| crystal | symmetry | system | method | remark | result | experimental value |
|---|---|---|---|---|---|---|
| rhombohedral Mg5Ge | R32 | (10-10) facet, thickness t = 7.8 Å | PBEsol | - | density of states within about 0.2 eV of the Fermi energy 0.415 states/eV per atom | - |
| triclinic In2Ga14As15Se | P1 | - | PBEsol | - | calculated highest occupied to lowest unoccupied eigenvalue gap 0.000 eV | - |
| ThPd2Si2 | I4/mmm | (100) surface, 10.4 Å film | LDA | - | density of states within about 0.2 eV of the Fermi energy 0.690 states/eV per atom | - |
| tetragonal AgCuIn2Te4 | I-4 | point defect Ge_In (site 1 of 2), 1 out of 8 | PBE | - | lattice parameter a 6.434 angstrom; length of lattice vector c 12.69 angstrom; mean dopant-site bond length (CN = 4) 2.786 angstrom; ΔV/V (per-atom volumes) -0.508 % | - |
| monoclinic WMoO6 | Pm | - | rVV10 | - | bulk modulus B 65 GPa | - |
| trigonal InGaN2 | P3m1 | point defect V_Ga^{0} (site 2 of 2), supercell of 32 atoms | PBEsol | - | average outward relaxation of the first-neighbor shell around the defect 0.244 angstrom; largest displacement of a host atom 0.260 angstrom | - |
| hexagonal Mn3Sn | P63/mmc | (0001) facet, thickness t = 6.4 Å | PET-OMat-S (machine-learned potential) | - | surface energy per unit area 1.4 J m-2 | - |
| monoclinic CGe4Si7 | Cm | - | PBEsol | - | density of states within about 0.4 eV of the Fermi energy 0.113 states/eV per atom | - |
| monoclinic Cd2Zn3O5 | Cm | point defect N_O (site 2 of 5), 1 out of 15 | PBE | - | substitution energy 4.5 eV | - |
| trigonal HfZr2S6 | P-3m1 | (10-10) facet, thickness t = 8.1 Å | PBEsol | - | ionization potential (IP) 6.3 eV | - |
| trigonal Cd2SSe | P3m1 | (11-20) facet, thickness t = 4.3 Å | HSEsol | - | calculated bandgap energy 3.1 eV | - |
| Y2TaNbO8 | C2 | neutral Nb-on-Y antisite (site 1 of 2), 24-atom cell, from the pure elements | PBEsol | - | formation energy E_f 5.4 eV | - |
| rhombohedral HfZrCN | R3m | point defect Sn_Zr, 1 out of 7 | LDA | - | density of states within about 0.4 eV of the Fermi energy 0.263 states/eV per atom | - |
| hexagonal Hf3Sb2S3 | P-62m | (10-10) facet, thickness t = 12.5 Å | r2SCAN | - | calculated bandgap energy 0.0 eV | - |
| NaCl-type sodium hydride | - | (001) facet, thickness t = 12.0 Å | WC | - | calculated min. direct gap 4.029 eV | - |
| monoclinic Pb5S4Se | C2/m | - | PET-OMat-S (machine-learned potential) | - | E_form -0.6 eV/atom | - |
| β-Si3N4 | P63/m | - | PBE | - | volume per atom 11 A^3/atom | volume 10.42 Å³/atom (diffraction) |
| half-Heusler TaFeSb | F-43m | (110) surface, 14.7 Å film | r2SCAN | doubtful | work function 4.2 eV | - |
| trigonal Mg2ZnO3 | P-3m1 | (10-10) facet, thickness t = 10.4 Å | r2SCAN+D4 | - | CBM depth below vacuum 3.7 eV | - |
| trigonal CuAl5 | P-3m1 | - | PBEsol | - | density of states within about 0.4 eV of the Fermi energy 0.374 states/eV per atom | - |
| monoclinic InGaO3 | - | (001) facet, thickness t = 11.8 Å | PBEsol | - | nearest-neighbor distance averaged over all atoms 1.895 angstrom; geometric slab thickness excluding atomic radii 10.84 angstrom; shortest nearest-neighbor distance 1.815 angstrom | - |
| trigonal GePb3C3Sn | P3m1 | (11-20) facet, thickness t = 9.9 Å | PET-OMAD-S (machine-learned potential) | - | surface energy per unit area 0.9 J m-2 | - |
| trigonal Te | P3121 | - | LDA | - | volume per atom 32 A^3/atom | volume 33.99 Å³/atom (diffraction) |
| cubic HgAg3 | Pm-3m | (111) facet, thickness t = 9.4 Å | PBE | - | work function 4.6 eV | - |
| cubic rubidium auride | Pm-3m | - | r2SCAN | - | calculated bandgap energy 0.6 eV | - |
| orthorhombic B3SbAs2 | Imm2 | (010) facet, thickness t = 10.5 Å | HSEsol | - | CBM depth below vacuum 4.5 eV | - |
| trigonal Sc2GaN3 | P-3m1 | point defect Zr_Sc, 1 out of 8 | PBEsol | - | calculated largest eigenvalue gap in the neighborhood of the Fermi level 0.609 eV; calculated highest occupied to lowest unoccupied eigenvalue gap 0.000 eV | - |
| tetragonal zinc antimonate | P42/mnm | - | SevenNet-0 (machine-learned potential) | - | volume per atom 12 A^3/atom | volume 11.19 Å³/atom (diffraction) |
| monoclinic Ti2N2O | Cc | (010) facet, thickness t = 10.2 Å | r2SCAN | - | surface energy per unit area 1.4 J m-2 | - |
| monoclinic TaWSi4 | C2/m | point defect Zr_Ta, 1 out of 6 | r2SCAN+rVV10 | - | density of states within about 0.4 eV of the Fermi energy 0.234 states/eV per atom | - |
| rhombohedral Ga2Al2P3Sb | R3m | point defect V_Sb^{0}, supercell of 32 atoms | PBE | - | calculated highest occupied to lowest unoccupied eigenvalue gap 0.000 eV | - |
| Fe2Co4InAl | R-3m | - | PBEsol | - | largest on-site spin moment 2.732 μB | - |